First-principles data

HSE run on wurtsalt ZnZrN2 (space group P3m1) finished: HSE06 frequency of the strongest IR mode = 278 1/cm, HSE06 IIR of the most intense line = 4943 km/mol per formula unit, summed intensity of all IR-active modes per unit volume with the HSE06 hybrid functional = 138.12 km/mol per Å³, fraction of the total IR intensity in the strongest line (HSE06) = 73 %, ω_max(Γ) in HSE06 without LO-TO splitting = 696 1/cm
HSE run on K3Ta(O2)4 (space group I-42m, No. 121) (remark: with a line 80% as strong at 531 cm⁻¹) finished: HSE06 frequency of the strongest IR mode = 431 1/cm
HSE run on β-MgMoO4 (space group C2/m) finished: HSE06 frequency of the strongest IR mode = 732 1/cm, HSE06 IIR of the most intense line = 688 km/mol per formula unit, summed intensity of all IR-active modes per unit volume with the HSE06 hybrid functional = 51.46 km/mol per Å³, fraction of the total IR intensity in the strongest line (HSE06) = 17 %, ω_max(Γ) in HSE06 without LO-TO splitting = 1018 1/cm
HSE run on Li2O (space group Pnma, No. 62) finished: HSE06 frequency of the strongest IR mode = 296 1/cm, HSE06 IIR of the most intense line = 371 km/mol per formula unit, summed intensity of all IR-active modes per unit volume with the HSE06 hybrid functional = 64.66 km/mol per Å³, fraction of the total IR intensity in the strongest line (HSE06) = 25 %, ω_max(Γ) in HSE06 without LO-TO splitting = 688 1/cm [expt.: Li2O (antifluorite, Fm-3m): highest zone-centre phonon 520 cm⁻¹ (powder, Raman spectroscopy)]